Calculated properties

Task: estimate the PBE+D3(BJ) result for GaNaS2 (space group P-6m2).
Answer: average DOS within approximately ±0.2 eV of the Fermi level 0.610 states/eV per atom

Q: What does MS2 give for GeSiCSn (space group P3m1)?
A: The average DOS within approximately ±0.2 eV of the Fermi level is 0.042 states/eV per atom.

Task: estimate the WC result for Pd5PtSi3 (space group Amm2).
Answer: average DOS within approximately ±0.2 eV of the Fermi level 0.192 states/eV per atom

Q: What does DFT (PBEsol) give for Mo3TaCN (space group Cm) (+2.25% equibiaxial strain in (001), other strain components zero)?
A: The average DOS within approximately ±0.2 eV of the Fermi level is 0.576 states/eV per atom, the E(ε) − E(0) is 24.66 meV/atom and the mean in-plane stress σ∥ (positive = tensile) is 13.64 GPa.

Q: What does PBE+D3(BJ) give for WNbS4 (space group P-6m2) (on the lattice of WReS4)?
A: The average DOS within approximately ±0.2 eV of the Fermi level is 0.406 states/eV per atom.

Q: What does DFT (PBE) give for TiZr2TaSi4 (space group Pmmm)?
A: The average DOS within approximately ±0.2 eV of the Fermi level is 0.498 states/eV per atom.

Q: What does DFT (PBE) give for NiPdSi (space group F-43m)?
A: The average DOS within approximately ±0.2 eV of the Fermi level is 0.607 states/eV per atom and the mean Fermi velocity ⟨vF⟩ is 6.702 10⁵ m/s.

Q: What does DFT (LDA) give for gamma-MoC (space group P-6m2)?
A: The average DOS within approximately ±0.2 eV of the Fermi level is 0.214 states/eV per atom and the mean Fermi velocity ⟨vF⟩ is 5.609 10⁵ m/s.

Task: estimate the WC result for Ni (space group Im-3m).
Answer: average DOS within approximately ±0.2 eV of the Fermi level 1.715 states/eV per atom, mean Fermi velocity ⟨vF⟩ 2.588 10⁵ m/s, near-EF spin polarization -67.51 % and maximum site-projected spin moment 0.595 μB
In experiments on Ni (fcc, Fm-3m), the ordered moment is 0.6 μB (for Ni, 0 K, neutron diffraction).

Task: estimate the DFT (PBE) result for CuAuHf2Si4 (space group P-4m2).
Answer: average DOS within approximately ±0.2 eV of the Fermi level 0.400 states/eV per atom

Task: estimate the DFT (PBE) result for Ag4LaCaGe4 (space group C2/m) (in the CaLaCu4Ge4 lattice).
Answer: average DOS within approximately ±0.2 eV of the Fermi level 0.283 states/eV per atom

Q: What does DFT (LDA) give for ScH2Cl (space group P6/mmm)?
A: The average DOS within approximately ±0.2 eV of the Fermi level is 0.098 states/eV per atom.

Task: estimate the DFT (r2SCAN) result for α-NiS (ε_biax = -1.2% in the (0001) plane).
Answer: average DOS within approximately ±0.2 eV of the Fermi level 0.616 states/eV per atom, mean Fermi velocity ⟨vF⟩ 3.454 10⁵ m/s, E(ε) − E(0) 2.914 meV/atom and mean in-plane stress σ∥ (positive = tensile) -2.868 GPa

Task: estimate the WC result for ZnGa2PbO6 (space group P-6m2) (remark: doubtful).
Answer: average DOS within approximately ±0.2 eV of the Fermi level 0.207 states/eV per atom

Q: What does DFT (PBE) give for NbW3CN3 (space group Cm) (+3% biaxial strain in the (001) plane)?
A: The average DOS within approximately ±0.2 eV of the Fermi level is 0.396 states/eV per atom, the E(ε) − E(0) is 43.53 meV/atom and the mean in-plane stress σ∥ (positive = tensile) is 21.66 GPa.

Task: estimate the DFT (PBE) result for Pd4GeSi3 (space group Pm) (on the lattice of Ni4GeSi3).
Answer: average DOS within approximately ±0.2 eV of the Fermi level 0.204 states/eV per atom

Task: estimate the SCAN result for L12 Al3Y.
Answer: average DOS within approximately ±0.2 eV of the Fermi level 0.292 states/eV per atom and mean Fermi velocity ⟨vF⟩ 8.356 10⁵ m/s

Q: What does optB88-vdW give for ordered NbS1.5Se0.5 (space group P3m1)?
A: The average DOS within approximately ±0.2 eV of the Fermi level is 0.936 states/eV per atom.

Q: What does DFT (r2SCAN) give for Fe2KAs2 (space group I4/mmm)?
A: The average DOS within approximately ±0.2 eV of the Fermi level is 0.597 states/eV per atom, the near-EF spin polarization is -25.86 % and the maximum site-projected spin moment is 1.384 μB.

Q: What does PBE+D3(BJ) give for BiAu2Ag (space group F-43m) (in the AgAu2Sn lattice)?
A: The average DOS within approximately ±0.2 eV of the Fermi level is 0.388 states/eV per atom and the mean Fermi velocity ⟨vF⟩ is 9.967 10⁵ m/s.

Task: estimate the DFT (PBEsol) result for a sheet of Hf3VSSe7 (on the lattice of Hf3ZrSSe7).
Answer: average DOS within approximately ±0.2 eV of the Fermi level 0.474 states/eV per atom, near-EF spin polarization 88.92 % and maximum site-projected spin moment 1.179 μB

Q: What does r2SCAN+rVV10 give for NbTeF2 (space group P4/mmm)?
A: The average DOS within approximately ±0.2 eV of the Fermi level is 0.607 states/eV per atom and the mean Fermi velocity ⟨vF⟩ is 4.390 10⁵ m/s.

Task: estimate the PW91 result for NaBa6Sc (space group P-6m2).
Answer: average DOS within approximately ±0.2 eV of the Fermi level 1.976 states/eV per atom

Q: What does DFT (PBE) give for FeLaO3 (space group R-3c)?
A: The average DOS within approximately ±0.2 eV of the Fermi level is 0.515 states/eV per atom, the near-EF spin polarization is -54.67 % and the maximum site-projected spin moment is 2.709 μB.
When FeLaO3 (Pnma) is measured, the ordered moment is 3.77 μB (powder, for Fe, time-of-flight neutron diffraction).